Formula, Space group, System, Method, Remark, Result, experiment
Zr3TiIn2C2, P3m1, -, r²SCAN+rVV10, -, DOS near EF (about ±0.2 eV) 0.267 states/eV per atom, -
C1 Ge1 Si2, "Pmc21, no. 26", -, AM05, -, DOS near EF (about ±0.2 eV) 0.090 states/eV per atom, -
Ni1 Pd1 Si4 Ti2, "Pm, no. 6", "-3.6% uniaxial strain along [010], other dimensions held", rev-vdW-DF2, -, DOS near EF (about ±0.2 eV) 0.395 states/eV per atom, -
S1 Sb1 Sc4 Te3, "Cm, no. 8", -, DFT-r2SCAN, -, DOS near EF (about ±0.2 eV) 0.298 states/eV per atom, -
Nb3S2Te4, P3m1, -, DFT-HSE06, -, DOS near EF (about ±0.2 eV) 0.683 states/eV per atom, -
L10 NiPt, "P4/mmm, no. 123", +4.5% shear strain between [001] and [100], DFT-HSE06, "doubtful: the cells may be in different spin or electronic states, so their differences needn't come from the stated change", DOS near EF (about ±0.2 eV) 0.388 states/eV per atom; near-EF spin polarization -43.23 %; highest spin moment of any atom 1.377 μ_B; E_strain -4.389 meV per atom; shearing stress (τ) 5.333 GPa, "unstrained Ni0.5Pt0.5 (alloy, Fm-3m): ordered moment 0.28 μB (for Ni, magnetic diffuse neutron scattering)"
Nb1 S2 Se4 Sn2, "P3m1, no. 156", -2.4% biaxial strain in the (0001) plane, SCAN+rVV10, -, DOS near EF (about ±0.2 eV) 0.506 states/eV per atom; E_strain 14.15 meV per atom; average of the two in-plane principal stresses (tension taken as positive) -4.098 GPa, -
V2Mn2C3, C2/m, -, mBEEF, -, DOS near EF (about ±0.2 eV) 0.382 states/eV per atom; near-EF spin polarization -15.99 %; highest spin moment of any atom 3.003 μ_B, -
nickel ditelluride, "R-3m, no. 166", -, rVV10, -, DOS near EF (about ±0.2 eV) 0.673 states/eV per atom; average band velocity magnitude at EF 4.390 10⁵ m/s, -
Ge2 Ni1 Pd1 Pt2, "P3m1, no. 156", +3% uniaxial strain along [1-100], DFT-r2SCAN, -, DOS near EF (about ±0.2 eV) 0.377 states/eV per atom; E_strain 5.129 meV per atom; tension-positive uniaxial stress 3.747 GPa, -
Au4 Ni1, "I4/mmm, no. 139", -, DFT-PBEsol, -, DOS near EF (about ±0.2 eV) 0.497 states/eV per atom; polycrystalline shear modulus in the Voigt-Reuss-Hill approximation 32.93 GPa; Hill Young's modulus EH 93.16 GPa; Poisson's ratio (Voigt–Reuss–Hill average) 0.415; longitudinal sound speed in the polycrystalline material 3.546 km s⁻¹; aggregate shear-wave velocity VS 1.354 km s⁻¹, -
YTiMoIr2, I-4m2, -, TM, -, DOS near EF (about ±0.2 eV) 0.686 states/eV per atom, -
As2 B2 In3 Sb3, "Cm, no. 8", -, DFT (LDA), -, DOS near EF (about ±0.2 eV) 0.085 states/eV per atom, -
Al4 Ge2 La2 Ni1, "I4/mmm, no. 139", +2.4% biaxial strain in the (100) plane, DFT-PBEsol, -, DOS near EF (about ±0.2 eV) 0.510 states/eV per atom; E_strain 11.27 meV per atom; average of the two in-plane principal stresses (tension taken as positive) 3.741 GPa, -
W2CoIrSi2, R-3m, -, DFT-PBEsol, -, DOS near EF (about ±0.2 eV) 0.620 states/eV per atom, -
Cu2 Mo1 Zr5, "I4/mmm, no. 139", -, vdW-DF-C09, -, DOS near EF (about ±0.2 eV) 1.183 states/eV per atom, -
strontium cobalt tungstate, "Fm-3m, no. 225", +1.6% biaxial strain in the (001) plane, revTPSS, -, DOS near EF (about ±0.2 eV) 0.294 states/eV per atom; near-EF spin polarization -99.89 %; highest spin moment of any atom 2.622 μ_B, "unstrained Sr2CoWO6 (P21/c): ordered moment 2.35 μB (powder, for Co, 4 K, neutron diffraction)"
TiAl3-type Pd3In, I4/mmm, +1.5% uniaxial strain along [100], AM05, -, DOS near EF (about ±0.2 eV) 0.404 states/eV per atom; average band velocity magnitude at EF 6.419 10⁵ m/s, -
WTi2Al3, Amm2, -2.4% uniaxial strain along [001], DFT-r2SCAN, -, DOS near EF (about ±0.2 eV) 0.638 states/eV per atom; E_strain 3.219 meV per atom; tension-positive uniaxial stress -2.509 GPa, -
Au2 Ga1 Pb2, "Cmc21, no. 36", -, DFT-HSE06, -, DOS near EF (about ±0.2 eV) 0.249 states/eV per atom, -
Ta6IrRh, Pm-3, -, DFT-PBEsol, -, DOS near EF (about ±0.2 eV) 0.458 states/eV per atom; polycrystalline shear modulus in the Voigt-Reuss-Hill approximation 124.2 GPa; Hill Young's modulus EH 320.2 GPa; single-crystal elastic constant C11 504.9 GPa; single-crystal elastic constant C12 125.8 GPa; single-crystal elastic constant C44 93.05 GPa, -
Nb2 Ta3 W3, "Immm, no. 71", -, DFT-r2SCAN, -, DOS near EF (about ±0.2 eV) 0.868 states/eV per atom, -
Cr1 Nb3, "C2/m, no. 12", -, AM05, -, DOS near EF (about ±0.2 eV) 1.008 states/eV per atom; average band velocity magnitude at EF 4.154 10⁵ m/s, -
B3 In1 N1 P3, "Pm, no. 6", on the lattice of GaB3NP3, DFT (LDA), -, DOS near EF (about ±0.2 eV) 0.163 states/eV per atom, -